Calculated properties

WPt₂S₆ in C2/m, monoclinic / rVV10 / mean atomic volume 20.4 A^3/atom
Mo₂N (dimolybdenum nitride) in P3̄1m, trigonal / r2SCAN / mean atomic volume 12.2 A^3/atom [lab value: Mo2N (I41/amd): volume 11.76 Å³/atom (diffraction)]
Pd₅AgS in P4/mmm, tetragonal / PBEsol / mean atomic volume 15.0 A^3/atom
AuSbAs2 in I-42d / HSE06 / mean atomic volume 26.9 A^3/atom